{"formula": "Zn₂PCl₂", "sg": "C2/m, monoclinic", "xc": "r²SCAN", "V/N [Å³/atom]": 20.8}
{"formula": "ordered In₀.₅Ga₀.₅N", "sg": "P-4m2, tetragonal", "case": "+2% biaxial strain in the (100) plane", "xc": "GFN1-xTB (tight binding)", "V/N [Å³/atom]": 15.2}
{"formula": "TaIrTiAl", "sg": "F-43m, cubic", "xc": "vdW-DF-C09", "remark": "not the ground state", "V/N [Å³/atom]": 15.5}
{"formula": "LaMnFePb₂", "sg": "I-4m2, tetragonal", "xc": "HSE06", "remark": "not the ground state", "V/N [Å³/atom]": 25.4}
{"formula": "CdAgBi", "sg": "P63mc", "xc": "SevenNet-0 (machine-learned potential)", "V/N [Å³/atom]": 26.5}
{"formula": "Ba₂CuAgCd₂S₅", "sg": "Cm, monoclinic", "case": "+2.25% biaxial strain in the (001) plane", "xc": "MACE-MPA-0+D3(BJ) (machine-learned potential)", "V/N [Å³/atom]": 23.8}
{"formula": "MgZnSSe", "sg": "P63mc", "xc": "PET-MAD-S 1.6 (machine-learned potential)", "V/N [Å³/atom]": 22.8}
{"formula": "SrMg₂As₂", "sg": "P-3m1, trigonal", "xc": "r²SCAN", "V/N [Å³/atom]": 25.0}
{"formula": "NiIr3Co4", "sg": "C222", "xc": "HSE06", "remark": "doubtful: the cell isn't fully relaxed", "V/N [Å³/atom]": 12.8}
{"formula": "HfAs", "sg": "R3m, rhombohedral", "xc": "HSE06", "V/N [Å³/atom]": 19.7}
{"formula": "CaMgIn", "sg": "P4/nmm", "case": "at 2 GPa", "xc": "r²SCAN+SOC", "V/N [Å³/atom]": 26.5}
{"formula": "PdAg₂Sn₄", "sg": "R-3m, rhombohedral", "xc": "r²SCAN", "V/N [Å³/atom]": 23.2}
{"formula": "ordered In₀.₂₅Ga₀.₇₅As", "sg": "Pmm2, orthorhombic", "case": "+1% biaxial strain in the (010) plane", "xc": "LDA", "V/N [Å³/atom]": 23.8}
{"formula": "Cu₂MgSiTe₄", "sg": "I-42m, tetragonal", "xc": "r²SCAN", "V/N [Å³/atom]": 27.8}
{"formula": "aluminium phosphate", "sg": "I-4, tetragonal", "xc": "r²SCAN", "V/N [Å³/atom]": 15.4, "observed": "volume 12.94 Å³/atom (diffraction)"}
{"formula": "BeCa₂O₃", "sg": "Imm2, orthorhombic", "xc": "MACE-MPA-0 (machine-learned potential)", "remark": "doubtful", "V/N [Å³/atom]": 11.7}
{"formula": "ordered Ga₀.₅In₀.₅S", "sg": "R3m, rhombohedral", "xc": "r²SCAN", "V/N [Å³/atom]": 20.6}
{"formula": "La6Te4SO", "sg": "C2/m", "xc": "BEEF-vdW", "V/N [Å³/atom]": 29.8}
{"formula": "NiPt₂", "sg": "I4/mmm, tetragonal", "xc": "BEEF-vdW", "V/N [Å³/atom]": 14.4}
{"formula": "BeCdO₂", "sg": "I-42d, tetragonal", "case": "at 3 GPa", "xc": "r²SCAN+D3(BJ)-ATM", "V/N [Å³/atom]": 10.1}
{"formula": "Mg₂LaS₃", "sg": "P-3m1, trigonal", "xc": "PET-OMat-S (machine-learned potential)", "V/N [Å³/atom]": 20.4}
{"formula": "SrLaO₄", "sg": "Cm, monoclinic", "xc": "MACE-MPA-0 (machine-learned potential)", "V/N [Å³/atom]": 16.9}
{"formula": "La₂Rh₆BC", "sg": "Fm-3m, cubic", "xc": "PBEsol", "V/N [Å³/atom]": 14.9}
{"formula": "ordered In₀.₅Ga₀.₂₅Al₀.₂₅As", "sg": "R3m, rhombohedral", "xc": "r²SCAN+SOC", "V/N [Å³/atom]": 25.6}
{"formula": "Be₆S₅O", "sg": "P31m, trigonal", "xc": "SevenNet-l3i5 (machine-learned potential)", "V/N [Å³/atom]": 13.2}
{"formula": "SnGeSb2S5", "sg": "R3m", "xc": "r²SCAN+rVV10", "V/N [Å³/atom]": 24.2}
{"formula": "TiPtCu2", "sg": "P4/mmm", "xc": "BLYP", "V/N [Å³/atom]": 14.9}
{"formula": "Sr3Bi2Se6", "sg": "R-3m", "case": "-0.5% uniaxial strain along [1-100]", "xc": "MACE-MPA-0+D3(BJ) (machine-learned potential)", "V/N [Å³/atom]": 29.3}
{"formula": "GaAl₃N₃As", "sg": "Cm, monoclinic", "xc": "LDA", "V/N [Å³/atom]": 13.0}
{"formula": "2H-barium nickelate", "case": "-1% uniaxial strain along [0001]", "xc": "r²SCAN", "V/N [Å³/atom]": 13.1, "observed": "unstrained BaNiO3 (P63/mmc): volume 13.20 Å³/atom (diffraction)"}
{"formula": "ordered Au₂Te₀.₅Se₀.₅", "sg": "P4mm, tetragonal", "xc": "r²SCAN+D3(BJ)", "V/N [Å³/atom]": 25.4}
{"formula": "ZrRuFeSn", "sg": "F-43m", "case": "+0.8% uniaxial strain along [110]", "xc": "r²SCAN+rVV10", "V/N [Å³/atom]": 15.8}